DFT results

According to DFT (PBE), LaAu (Cmcm) has a cell volume per atom of 27.5 Å³ per atom.

According to DFT (PBEsol), Hf3ZrS8 (P-4m2) has a cell volume per atom of 19.9 Å³ per atom.

At the DFT (PBE) level, SnSiC2 (#156) (38% unlike-species pairs, P3m1 ordering) shows a cell volume per atom of 13.4 Å³ per atom.

According to PET-OMat-S (machine-learned potential), InBP2 (R3m) (+1.5% biaxial strain in the (10-10) plane) has a cell volume per atom of 18.6 Å³ per atom.

According to DFT (PBEsol), Pt10Tl2AsP (#47) (-1.6% axial strain in the [100] direction) has a cell volume per atom of 16.1 Å³ per atom.

According to PET-MAD-S 1.6 (machine-learned potential), MgPdF4 (Cmmm) (-1% biaxial strain in the (010) plane) has a cell volume per atom of 12.2 Å³ per atom.

At the MACE-MPA-0 (machine-learned potential) level, KBiHf2O6 (#121) shows a cell volume per atom of 13.8 Å³ per atom.

According to DFT-LDA, GeSi5N8 (#82) (+0.75% axial strain in the [110] direction) has a cell volume per atom of 9.8 Å³ per atom.

At the DFT (PBE) level, LaBiAl2O6 (#123) shows a cell volume per atom of 11.0 Å³ per atom.

At the DFT (PBE) level, YScBN3 (#12) shows a cell volume per atom of 11.1 Å³ per atom.

According to DFT (PBEsol), MoTiV2O8 (#8) has a cell volume per atom of 11.7 Å³ per atom.

According to GFN1-xTB (tight binding), Ge3Si5 (#8) (pressurized to 6 GPa) has a cell volume per atom of 21.4 Å³ per atom.

At the DFT (PBEsol) level, IrCoAl2 (#225) (+1% axial strain in the [111] direction) shows a cell volume per atom of 12.6 Å³ per atom.

Measurements on BiNbO4 (Pnna) find a volume of 13.83 Å³/atom (diffraction). According to MACE-MPA-0 (machine-learned potential), BiNbO4 (#52) has a cell volume per atom of 14.7 Å³ per atom.

Measurements on unstrained MoP (P-6m2) find a volume of 14.35 Å³/atom (diffraction). At the r2SCAN meta-GGA level, WC-type MoP (-1.5% isotropic strain within the (0001) plane) shows a cell volume per atom of 14.1 Å³ per atom.

According to PET-OMat-S (machine-learned potential), Ti4Co5Ni (#123) (+1.6% axial strain in the [100] direction) has a cell volume per atom of 12.7 Å³ per atom.

At the vdW-DF-cx level, Ni3Ag3Sn2 (#99) shows a cell volume per atom of 15.7 Å³ per atom.

At the PET-OMAD-S (machine-learned potential) level, TiNbRu4IrAl3 (#38) (-1.5% isotropic strain within the (100) plane) shows a cell volume per atom of 13.7 Å³ per atom.

In experiments on MoN (P63mc), the volume is 10.01 Å³/atom (diffraction). According to DFT (PBE), NiAs-type MoN (#194) has a cell volume per atom of 10.0 Å³ per atom.

According to DFT-LDA, Ta3B2Si (#164) has a cell volume per atom of 13.2 Å³ per atom.

As measured, BaGe (Cmcm) has a volume of 32.45 Å³/atom (diffraction). At the r2SCAN meta-GGA level, BaGe (#194) (wurtzite input cell) shows a cell volume per atom of 49.1 Å³ per atom.

According to MACE-MPA-0 (machine-learned potential), VWO5 (#31) (-1.2% isotropic strain within the (001) plane) has a cell volume per atom of 13.3 Å³ per atom.

Experimentally, TaAl3 (I4/mmm) has a volume of 15.75 Å³/atom (293 K, diffraction). According to PET-OMat-S (machine-learned potential), D022 TaAl3 (I4/mmm) has a cell volume per atom of 16.0 Å³ per atom.

At the MACE-MPA-0 (machine-learned potential) level, Ta2Se5 (Cmmm) shows a cell volume per atom of 28.2 Å³ per atom.